DFT (PBEsol) predicts that Y4Se3S3 (Pmc21) has a ΔE$_{f}$ of -2.03 eV/atom.

LAK gives cubic HfIr$_{2}$Mg (#225) (lattice fixed to that of MgTiIr$_{2}$) a density of states within about 0.2 eV of the Fermi energy of 0.032 states/eV per atom.

rVV10 predicts that monoclinic PdSSnTe$_{3}$ (#8) has a ΔE$_{f}$ of -0.16 eV/atom.

DFT (r2SCAN) predicts that Pd2Si (P-62m) has a ΔE$_{f}$ of -0.68 eV/atom. Experimentally, Pd2Si (P-62m) has a formation enthalpy of -240.2 kJ/mol.

DFT (r2SCAN) predicts that In2Al2N3As (Pmm2) has a density of 5.422 g/cm³, an avg. NN distance r$_{NN}$ of 2.060 Å, a length of lattice vector a of 3.417 Å, a b-axis length of 3.585 Å, a c lattice constant of 10.02 Å and an average In-site bond length (first coordination sphere) of 2.182 Å.

hybrid DFT (HSE06) predicts that monoclinic ordered Al$_{0.5}$Ga$_{0.5}$PO$_{4}$ (#5) has a calculated VBM–CBM gap of 6.93 eV.

HSEsol gives orthorhombic Cu$_{2}$Se$_{3}$Si (#44) (under an applied pressure of 0.5 GPa) (remark: doubtful) a calculated VBM–CBM gap of 0.61 eV.

hybrid DFT (HSE06) gives AlN (Fm-3m) a calculated VBM–CBM gap of 6.03 eV. Measurements on AlN (phase not stated) find a band gap of 6.2 eV (extrapolated to 0 K, Varshni fit).

GW (G0W0@r2SCAN) gives wurtzite InP (P63mc) (-3% biaxial strain in the (10-10) plane) a calculated VBM–CBM gap of 1.57 eV. In experiments on InP (P63mc), the band gap is 1.42 eV (nanostructure, 300 K, photoluminescence).

DFT (PBEsol) predicts that tetragonal BaN$_{2}$Ti (#129) (remark: doubtful) has a static relative permittivity of 36.3.

PET-MAD-S 1.6 (machine-learned potential) gives Sn2SSe (I41/amd) a ΔE$_{f}$ of -0.41 eV/atom.

DD-RSH-CAM gives monoclinic KLiO$_{4}$Zn$_{3}$ (#8) a calculated VBM–CBM gap of 5.12 eV.

hybrid DFT (HSE06) gives Ti5Te (Cmmm) (remark: without LO-TO splitting) an ω$_{max}$(Γ) of 295 cm⁻¹.

hybrid DFT (HSE06) gives Mg2ZrPt3 (P4/mmm) a volume per atom of 16.3 Å³ per atom.

DFT (r2SCAN) predicts that tetragonal GaMg$_{4}$Pd (#97) has a volume per atom of 19.2 Å³ per atom.

DFT (r2SCAN) gives tetragonal In$_{3}$Sc$_{2}$Ti (#123) (remark: doubtful: two programs disagree under PBEsol) a magnetic moment per atom of 0.37 μ_B/atom.